Simulation summary

Task: estimate the r2SCAN+rVV10 result for the copper arsenide Cu3As (space group P63/mmc, hexagonal) (NM calculation).
Answer: enthalpy of formation 0.10 eV atom⁻¹
Experiment gives Cu3As (phase not stated) a formation enthalpy of -2.8 kcal/mol (298 K).

Task: estimate the r2SCAN+rVV10 result for IrO7N2 (space group P1, triclinic).
Answer: mass density 3.88 g/cm³, E_compound − E_competing phases 95 meV per atom and atomization energy per atom 4.06 eV atom⁻¹

Task: estimate the DFT (r2SCAN) result for the silver zinc ruthenium oxide Ag2ZnRuO4 (space group P21/m, monoclinic).
Answer: atomic volume 12.7 Å³ per atom

Task: estimate the B3LYP result for PtWO4 (space group Cmmm).
Answer: atomic volume 24.9 Å³ per atom

Task: estimate the r2SCAN+rVV10 result for the (121) surface of CdBiAs (space group I212121).
Answer: surface energy per unit area 0.55 J/m2

Task: estimate the hybrid DFT (HSE06) result for alpha-BeO.
Answer: theoretical band gap 9.57 eV
Measurements on BeO (P63mc) find a band gap of 10.4 eV.

Task: estimate the r2SCAN+rVV10 result for GeAs2S5 (space group P21/c, monoclinic).
Answer: mass density 3.24 g/cm³, E_compound − E_competing phases 4 meV per atom and atomization energy per atom 3.45 eV atom⁻¹

Task: estimate the r2SCAN+rVV10 result for the indium niobium fluoride InNbF8 (space group P-1, triclinic).
Answer: magnetic moment 0.00 μB per atom

Q: What does DFT (r2SCAN) give for the hafnium oxide HfO2 (space group Pnma, orthorhombic)?
A: The atomic volume is 14.1 Å³ per atom.
Experiment gives HfO2 (P21/c) a volume of 11.53 Å³/atom (diffraction).

Task: estimate the DFT (r2SCAN) result for the lanthanum scandium oxide LaSc3O6 (space group Pc, monoclinic).
Answer: magnetic moment 0.00 μB per atom

Q: What does r2SCAN+rVV10 give for Bi2NiSiS6 (space group P21/c)?
A: The mass density is 4.90 g/cm³, the E_compound − E_competing phases is 132 meV per atom and the atomization energy per atom is 3.76 eV atom⁻¹.

Q: What does DFT (r2SCAN) give for Hf3SbAs2 (space group P63/mmc, hexagonal)?
A: The K_0 is 125 GPa.